Within DFT-r2SCAN, monoclinic CrAuSe4 (space group P2/m, #10) is found to have a net moment of 0.00 μB/atom.
Within vdW-DF-cx, L12 Pt3Co is found to have a net moment of 0.71 μB/atom. As measured, Pt3Co (Pm-3m) has a saturation moment per atom of 0.7 μB.
Within DFT (LDA), tetragonal FeCuN (space group P4/nmm, #129) is found to have a net moment of 0.84 μB/atom.
Within r2SCAN+D3(BJ), trigonal WVSe3Te (space group P3m1, #156) is found to have a net moment of 0.17 μB/atom.
Within LDA (VWN), rhombohedral vanadium disulfide (space group R-3m, #166) ((0001)-plane biaxial strain: +1.6%) is found to have a net moment of 0.00 μB/atom.
CrAlH6 (space group R-3) was studied in HSE03, where its net moment equals 0.38 μB/atom.
rhombohedral Ni2Ag3 (space group R-3m, #166) was studied in HISS (remark: doubtful), where its net moment equals 0.43 μB/atom.
Within DFT-r2SCAN, cubic tetranickel nitride ((001)-plane biaxial strain: -1.6%) is found to have a net moment of 0.37 μB/atom.
Within DFT (LDA), trigonal Mn2Ga2Ge (space group P-3m1, #164) is found to have a net moment of 0.76 μB/atom.
Within optB86b-vdW, FeCu2In4 (space group I4/mmm) (remark: not the ground state) is found to have a net moment of 0.22 μB/atom.
Within DFT-r2SCAN, cubic NbMn4In (space group F-43m, #216) is found to have a net moment of 2.27 μB/atom.
Within vdW-DF-cx, cubic MnPdNi4 (space group F-43m, #216) is found to have a net moment of 0.86 μB/atom.